First-principles data

tetragonal NaLi2AuI4 (space group I-42m)
functional: LDA
volume per atom: 33.0 Å^3/atom

CsZnI3 (space group Cmc21), at 1.5 GPa
functional: PBEsol
volume per atom: 37.3 Å^3/atom

Y2GaSi2 (space group Immm)
functional: optB88-vdW
volume per atom: 20.6 Å^3/atom

hexagonal LaPtP (space group P-6m2)
functional: rev-vdW-DF2
volume per atom: 21.0 Å^3/atom

Mg3HgTe4 (space group P-43m)
functional: PET-OMat-S+D3(BJ) (machine-learned potential)
volume per atom: 33.5 Å^3/atom

hexagonal MgZnAl (space group P-62m)
functional: WC
volume per atom: 17.6 Å^3/atom

orthorhombic Ga2AsSb (space group Pmm2)
functional: LDA
volume per atom: 24.9 Å^3/atom

CaMn2P2 (space group P-3m1), +1.5% uniaxial strain along [0001]
functional: r2SCAN
volume per atom: 17.9 Å^3/atom

cubic Hf2PdIr (space group Fm-3m)
functional: r2SCAN
volume per atom: 17.6 Å^3/atom

rhombohedral Al2B3P4As (space group R3m)
functional: SOGGA
volume per atom: 15.2 Å^3/atom

Ba5Sr3Au4 (space group Cm)
functional: r2SCAN
volume per atom: 47.5 Å^3/atom

trigonal YScAu2Ge2 (space group P3m1)
functional: MS-B86bl
volume per atom: 19.6 Å^3/atom

hexagonal tricobalt nitride, uniaxially strained by +1.5% along [0001]
functional: HSE06
remark: doubtful: the cell isn't fully relaxed
volume per atom: 11.2 Å^3/atom

tetragonal TaRh (space group P4/mmm)
functional: PBEsol
volume per atom: 15.4 Å^3/atom

V6SiAs (space group Pm-3)
functional: HSE06
volume per atom: 12.8 Å^3/atom

cubic burnt lime (CaO) (space group F-43m)
functional: AFQMC
volume per atom: 17.9 Å^3/atom
experimental value: CaO (Fm-3m): volume 13.92 Å³/atom (300 K, diffraction)